r2SCAN meta-GGA run on Ra₂CaOsO₆ [Fm3̄m, No. 225] finished: volume per atom = 15.1 Å3/atom
r2SCAN+rVV10 run on C₇H₄BrNO₃ [P2₁/c, No. 14] finished: volume per atom = 11.3 Å3/atom
r2SCAN meta-GGA run on NiRhGa2 [P4/mmm] finished: volume per atom = 12.8 Å3/atom
r2SCAN+U run on CdNpF6 [Fm-3m] finished: volume per atom = 21.2 Å3/atom
r2SCAN+rVV10 run on C₃H₁₂N₁₂O₂ [P1̄, No. 2] finished: volume per atom = 8.6 Å3/atom [measured: volume = 9.06 Å³/atom (200 K, diffraction)]
r2SCAN meta-GGA run on Ti₃CoPt₂ [P4/mmm, No. 123] finished: volume per atom = 14.7 Å3/atom
r2SCAN+rVV10 run on Cs₃RhI₆ [C2/m, No. 12] finished: volume per atom = 45.6 Å3/atom
r2SCAN+U run on Ba3MgPu2O9 [P-3m1] finished: volume per atom = 15.4 Å3/atom
r2SCAN meta-GGA run on Hf₂NiSi₂ [C2/m, No. 12] finished: volume per atom = 15.5 Å3/atom
r2SCAN meta-GGA run on VFe₂Ni₉ [P4/mmm, No. 123] finished: volume per atom = 10.9 Å3/atom
r2SCAN+rVV10 run on K₂LaSmS₄ [P2/m, No. 10] finished: volume per atom = 27.6 Å3/atom
r2SCAN+U run on Fe₄(PO₄)₃ [C2/c, No. 15] finished: volume per atom = 11.9 Å3/atom